First-principles data

formula; space group; case; theory; remark; highest zone-center phonon [cm-1]; experiment
hexagonal Pt₉Re; P6̄m2; -; PET-OMat-S (machine-learned potential); without LO-TO splitting; 198; -
gamma-InSe; -; ε = -3% along [0001], all other strain components zero; DFT (LDA); without LO-TO splitting; 232; unstrained InSe (γ (3R), R3m): highest zone-centre phonon = 225 cm⁻¹ (single crystal, A1 nonpolar mode, Raman scattering)
hexagonal LiMg₇; P6̄m2; +1% biaxial strain parallel to (0001); MEAM (force field); without LO-TO splitting; 245; -
tetragonal AgBiO₂; P4mm; -; SevenNet-l3i5+D3(BJ) (machine-learned potential); without LO-TO splitting; 390; -
cubic NiSi₂; Fm3̄m; -1.6% axial strain in the [001] direction; PET-OMAD-S (machine-learned potential); without LO-TO splitting; 336; -
monoclinic ordered Cd₀.₅Hg₀.₅Cl₂; C2/m; -; DFT (LDA); without LO-TO splitting; 238; -
InGa2As3; P3m1; +1.6% biaxial strain in the (10-10) plane; DFT-r2SCAN; without LO-TO splitting; 249; -
rock-salt CdS; Fm3̄m; -; DFT-PBEsol; without LO-TO splitting; 151; CdS (F-43m): highest zone-centre phonon = 246 cm⁻¹ (film, 4.1 nm, 100 K, in situ resonant Raman)
trigonal Cd₃SSeTe; P3m1; -; revPBE+D3; without LO-TO splitting; 284; -
trigonal Au₂NaNi₂P₄; P3̄m1; -; PET-OMat-S (machine-learned potential); without LO-TO splitting; 474; -
monoclinic ordered Zr₀.₅Ti₀.₅Ge₂O₆; C2; -; MACE-MPA-0 (machine-learned potential); without LO-TO splitting; 855; -
cubic O₃W; Pm3̄m; -; PET-OMat-S (machine-learned potential); without LO-TO splitting; 620; -
tetragonal ordered In₀.₅Ga₀.₅P₀.₅As₀.₅; P4̄m2; (110) biaxial strain, ε_∥ = -3.6%, ε_⊥ = 0; GFN1-xTB (tight binding); without LO-TO splitting; 400; -
rhombohedral Cu₄Ni; R3̄m; -; MACE-MPA-0 (machine-learned potential); without LO-TO splitting; 247; -
hexagonal AlBaSi; P6̄m2; -1.5% biaxial strain parallel to (0001); PET-OMAD-S (machine-learned potential); without LO-TO splitting; 431; -
TiSiO4; Pnc2; -; rigid-ion Morse (force field); "doubtful: it relaxed to a cell whose proportions differ from the given one's by over 8%; without LO-TO splitting"; 955; -
hexagonal O₂Si; P6₃22; -; non-SCC DFTB (tight binding); without LO-TO splitting; 1241; O2Si (rutile (stishovite), P42/mnm): highest zone-centre phonon = 967 cm⁻¹ (Raman scattering)
orthorhombic ordered Ba₀.₅Sr₀.₅ZrO₃; Amm2; -; DFT-PBE; without LO-TO splitting; 728; -
hexagonal AlNaPt₃; P6/mmm; -; SevenNet-0 (machine-learned potential); without LO-TO splitting; 386; -
marcasite-type RuSb2; Pnnm; +1% biaxial strain in the (001) plane; DFT-r2SCAN; without LO-TO splitting; 234; -
trigonal Te; -; +1% biaxial strain parallel to (101̄0); PBEsol+D3; without LO-TO splitting; 123; unstrained Te (crystalline tellurium, P3121): highest zone-centre phonon = 142 cm⁻¹ (Raman scattering)
TiAl; P-6m2; -2% biaxial strain in the (0001) plane; MACE-MPA-0 (machine-learned potential); without LO-TO splitting; 226; -
monoclinic ordered Ge₀.₇₅Si₀.₂₅; C2/m; +1.6% biaxial strain parallel to (100); Tersoff (force field); without LO-TO splitting; 464; -
trigonal NbS₂; P3̄m1; -; DFT (LDA); without LO-TO splitting; 406; NbS2 (3-layer polytype, R3m): highest zone-centre phonon = 450 cm⁻¹ (Raman spectroscopy)
trigonal C₄Mo₃Si₂Ti₃; P3m1; -; SevenNet-l3i5 (machine-learned potential); without LO-TO splitting; 646; -
tetragonal Ca₂O₆RuZr; P4/mmm; -; SevenNet-0 (machine-learned potential); "not the ground state; without LO-TO splitting"; 741; -
monoclinic AlAs₄Ga₂Y; Pm; -; MACE-MPA-0 (machine-learned potential); without LO-TO splitting; 340; -
β-N₄Sn₃; -; -; PET-OMat-S (machine-learned potential); without LO-TO splitting; 735; -
trigonal Mg₃O₂S; P3̄m1; -; WC; without LO-TO splitting; 538; -
trigonal BrIMg; P3m1; +1.6% axial strain in the [112̄0] direction; PET-MAD-S 1.6+D3(BJ) (machine-learned potential); without LO-TO splitting; 277; -
hexagonal CdNiTi; P6̄2m; -; SevenNet-0 (machine-learned potential); "doubtful: it relaxed to a cell whose proportions differ from the given one's by over 8%; without LO-TO splitting"; 221; -
tetragonal InPS₄; I4̄; -2% biaxial strain parallel to (001); DFT-PBE; without LO-TO splitting; 526; -